* LuTlS2 in R-3m, -1% uniaxial strain along [0001]: PBEsol mean atomic volume 24 Å3/atom
* Zn2EuSb2 in P-3m1, at 6 GPa: RPBE total magnetic moment per atom 1.4 Bohr magnetons per atom; vs lab value: Zn2EuSb2 (trigonal, P-3m1) at ambient pressure: saturation moment per atom 1.318 μB (single crystal, in a saturating field, 1.72 K, SQUID magnetisation)
* 4H-BaRuO3 in P63/mmc: PBEsol a-axis lattice constant 5.703 Å, c-axis lattice parameter 9.455 Å, density 7.143 g/cm3, mean NN distance 2.159 Å; vs lab value: a = 5.73, c = 9.5 Å (4H, ceramic)
* CuS in P42/mmc: WC density of states within about 0.2 eV of the Fermi energy 0.382 states/eV per atom, average band velocity magnitude at E_F 6.372 10⁵ m/s